Crystal	Space group	Case	Method	Remark	Highest zone-center phonon [cm-1]	measured
ZrCoAs	F-43m	-	LDA	without LO-TO splitting	264	-
rhombohedral ordered InSe0.5S0.5	R3m	-	LDA	without LO-TO splitting	273	-
rhombohedral AlN2Sb	R-3m	-	PBEsol	without LO-TO splitting	523	-
cubic BiK3	-	-	PBEsol	without LO-TO splitting	112	-
rhombohedral AgAl6	R-3	-	r2SCAN	without LO-TO splitting	304	-
hexagonal HfMoN2	P-6m2	-	PET-OMAD-S (machine-learned potential)	without LO-TO splitting	575	-
Ga2PSb	P-4m2	-	PET-OMAD-S (machine-learned potential)	without LO-TO splitting	320	-
orthorhombic SiTaZr	Ima2	-	MACE-MPA-0 (machine-learned potential)	without LO-TO splitting	290	-
tetragonal AgLi	I41/amd	-	PBEsol	without LO-TO splitting	370	-
tetragonal Hf2N4TiZr	I-4m2	-	PBEsol	without LO-TO splitting	561	-
rock-salt RbBr	Fm-3m	at 1.5 GPa	rSCAN	without LO-TO splitting	107	RbBr (Fm-3m): highest zone-centre phonon 88 cm⁻¹ (film, far-infrared transmission)
La2S3	P-3m1	-	PET-OMAD-S (machine-learned potential)	without LO-TO splitting	234	-
hexagonal ordered WGe0.5Si0.5	P-6m2	-	PET-MAD-S 1.6 (machine-learned potential)	without LO-TO splitting	452	-
tetragonal AuCsI3 perovskite	-	-	PBEsol	without LO-TO splitting	190	-
PtCu3	Pm-3m	+1.5% biaxial strain in the (111) plane, other dimensions held	SevenNet-l3i5 (machine-learned potential)	without LO-TO splitting	208	-
tetragonal OPd	-	-	PET-OMAD-S (machine-learned potential)	without LO-TO splitting	623	highest zone-centre phonon 651 cm⁻¹ (B1g, highest of Raman-active modes only, Raman scattering)
trigonal CdHgSeTe	P3m1	-	PBEsol	without LO-TO splitting	174	-
TaW3	Cmmm	-	EAM (force field)	without LO-TO splitting	222	-
Heusler LuPd2Sn	-	-	PBEsol	without LO-TO splitting	138	-
tetragonal BCLiNi	P4/nmm	-	r2SCAN	without LO-TO splitting	1259	-
trigonal P2Sn2Sr	P-3m1	-	PET-OMat-S (machine-learned potential)	without LO-TO splitting	258	-
hexagonal Li3P	-	-1% biaxial strain in the (0001) plane	PET-OMat-S (machine-learned potential)	without LO-TO splitting	484	-
tetragonal Al2N3Sc	I-4m2	-	PBEsol	without LO-TO splitting	745	-
cubic NZr	Fm-3m	on the lattice of TiN	SevenNet-l3i5 (machine-learned potential)	without LO-TO splitting	696	-